{"formula": "orthorhombic NaAcPb2S4", "sg": "Cccm, no. 66", "xc": "DFT-HSE06", "atomic volume [A^3/atom]": 26.8}
{"formula": "orthorhombic NbVNi4", "sg": "Pmmn, no. 59", "xc": "DFT-HSE06", "remark": "doubtful: it includes the strain energy of another functional's geometry", "enthalpy of formation [eV/atom]": -0.15}
{"formula": "trigonal Rh2Mg2Sn", "sg": "P-3m1, no. 164", "xc": "PET-OMAD-S (machine-learned potential)", "atomic volume [A^3/atom]": 18.2}
{"formula": "Pd2AgSn", "sg": "P4/mmm", "xc": "MACE-MPA-0 (machine-learned potential)", "arithmetic mean of the Voigt and Reuss shear moduli [GPa]": 34.83, "isotropic Young's modulus in the Voigt–Reuss–Hill (VRH) scheme [GPa]": 94.17, "elastic tensor component C11 [GPa]": 144.6, "elastic tensor component C12 [GPa]": 96.64, "elastic tensor component C13 [GPa]": 84.75, "elastic tensor component C33 [GPa]": 134.2}
{"formula": "triclinic Au8In2Bi", "sg": "P-1, no. 2", "xc": "DFT-HSE06", "remark": "doubtful: it includes the strain energy of another functional's geometry", "enthalpy of formation [eV/atom]": -0.07}
{"formula": "orthorhombic BaLa2O4", "sg": "Cmcm, no. 63", "xc": "DFT-r2SCAN", "a [Å]": 3.629, "unit-cell parameter b [Å]": 12.02, "unit-cell edge length c [Å]": 11.78, "ρ_calc [g/cc]": 6.194, "nearest-neighbor distance averaged over all atoms [Å]": 2.440, "minimum distance from La to its nearest neighbors [Å]": 2.356}
{"formula": "trigonal Nb2MoS2Se4", "sg": "P3m1, no. 156", "case": "uniaxial [11-20] strain of +1.2%", "xc": "rev-vdW-DF2", "a [Å]": 3.349, "unit-cell edge length c [Å]": 19.55, "ρ_calc [g/cc]": 5.740, "nearest-neighbor distance averaged over all atoms [Å]": 2.540, "minimum distance from S to its nearest neighbors [Å]": 2.449, "maximum first-shell bond length around sulfur [Å]": 2.464}
{"formula": "rhombohedral KScSeTe", "sg": "R3m, no. 160", "xc": "PET-MAD-S 1.6 (machine-learned potential)", "elastic tensor component C44 [GPa]": 23.15, "Poisson's ratio (Voigt–Reuss–Hill average)": 0.219, "longitudinal sound velocity vl (polycrystalline) [km/s]": 3.687, "S-wave velocity of the polycrystalline material [km/s]": 2.212, "θD from elastic constants [K]": 236.7}
{"formula": "cubic RhPdIn2", "sg": "Fm-3m, no. 225", "xc": "r2SCAN-L", "enthalpy of formation [eV/atom]": -0.46}
{"formula": "Ni2SSe", "sg": "P-4m2", "xc": "RPA@r2SCAN", "enthalpy of formation [eV/atom]": -0.31}
{"formula": "La2SiBr2", "sg": "R-3m", "xc": "r2SCAN+rVV10", "enthalpy of formation [eV/atom]": -1.76}
{"formula": "trigonal Ti3TaAl2N2", "sg": "P3m1, no. 156", "xc": "DFT-r2SCAN", "atomic volume [A^3/atom]": 13.3}
{"formula": "zircon-type ScVO4", "sg": "I41/amd", "xc": "HSE06+BSE", "ground-state direct-exciton binding energy [eV]": 0.526, "reflectivity at 589 nm [%]": 15.55, "n(589 nm)": 2.302}
{"formula": "Mg6NAsBi2", "sg": "Fm-3m", "xc": "DFT-r2SCAN", "reciprocal of the direction-averaged inverse hole effective mass [mₑ]": 0.109}
{"formula": "Mg2CdSnSe4", "sg": "Fmmm", "xc": "DFT-PBEsol", "enthalpy of formation [eV/atom]": -0.82}
{"formula": "monoclinic Hg4SSe3", "sg": "C2/m, no. 12", "xc": "M06-SX", "calculated Eg [eV]": 0.00}
{"formula": "orthorhombic BaMg6Ag2Au2", "sg": "Amm2, no. 38", "xc": "r2SCAN+rVV10", "electronic DOS in a window of about ±0.4 eV centered on the Fermi energy [states/eV per atom]": 0.486}
{"formula": "tetragonal potassium hexafluorotantalate (KTaF6)", "sg": "P42/mcm, no. 132", "xc": "PET-MAD-S 1.6 (machine-learned potential)", "enthalpy of formation [eV/atom]": -3.53}
{"formula": "monoclinic C20H18", "sg": "C2, no. 5", "xc": "B1WC", "calculated lowest direct band-gap energy E_dir [eV]": 4.244}
{"formula": "rhombohedral CuGaSeTe", "sg": "R3m, no. 160", "xc": "r2SCAN+rVV10", "remark": "doubtful", "average band velocity magnitude at EF [10⁵ m/s]": 3.731}
{"formula": "Na9AsTe3", "sg": "Pm-3m", "xc": "DFT-PBEsol", "remark": "doubtful", "reciprocal of the direction-averaged inverse hole effective mass [mₑ]": 0.959}
{"formula": "ZrAs2O6F2", "sg": "P-3m1", "case": "-2.4% uniaxial strain along [0001]", "xc": "HSE06+D3", "calculated Eg [eV]": 5.85}
{"formula": "monoclinic CoTi2S4", "sg": "C2/m, no. 12", "case": "6 GPa", "xc": "DFT-r2SCAN", "a [Å]": 12.26, "unit-cell parameter b [Å]": 3.312, "unit-cell edge length c [Å]": 5.721, "ρ_calc [g/cc]": 4.540, "nearest-neighbor distance averaged over all atoms [Å]": 2.303, "minimum distance from Ti to its nearest neighbors [Å]": 2.375, "experiment": "CoTi2S4 (C2/m): b = 3.404 Å (neutron powder diffraction, on the paper's own axes)"}
{"formula": "orthorhombic MnAg6Pt2", "sg": "Immm, no. 71", "case": "non-spin-polarized", "xc": "DFT-r2SCAN", "electronic DOS in a window of about ±0.4 eV centered on the Fermi energy [states/eV per atom]": 0.924}
{"formula": "monoclinic Fe10InSn", "sg": "C2/m, no. 12", "xc": "WC", "calculated Eg [eV]": 0.00}
{"formula": "monoclinic Ti6NbAl5", "sg": "P2/m, no. 10", "case": "under +1.5% shear between [100] and [010]", "xc": "PET-OMAD-S (machine-learned potential)", "total energy per atom referenced to zero strain [meV/atom]": 0.903, "τ [GPa]": 1.194}
{"formula": "orthorhombic BaIrIn2", "sg": "Cmcm, no. 63", "case": "1 GPa", "xc": "DFT-PBEsol", "electronic DOS in a window of about ±0.2 eV centered on the Fermi energy [states/eV per atom]": 0.452}
{"formula": "trigonal K2PbMnV2O8", "sg": "P-3m1, no. 164", "xc": "N12", "remark": "doubtful", "me* [mₑ]": 2.36}
{"formula": "tetragonal Zn5SeTe4", "sg": "I-4, no. 82", "xc": "MACE-MPA-0 (machine-learned potential)", "enthalpy of formation [eV/atom]": -0.53}
{"formula": "tetragonal Cd4SSe2Te", "sg": "P-4m2, no. 115", "case": "uniaxial [001] strain of -0.5%", "xc": "DFT-r2SCAN", "calculated Eg [eV]": 0.95}
{"formula": "Zr2Hf2C3N", "sg": "R-3m", "xc": "DFT-HSE06", "electronic DOS in a window of about ±0.2 eV centered on the Fermi energy [states/eV per atom]": 0.119}
{"formula": "trigonal HfZr3Sb2As2", "sg": "P3m1, no. 156", "xc": "DFT-PBEsol", "atomic volume [A^3/atom]": 21.5}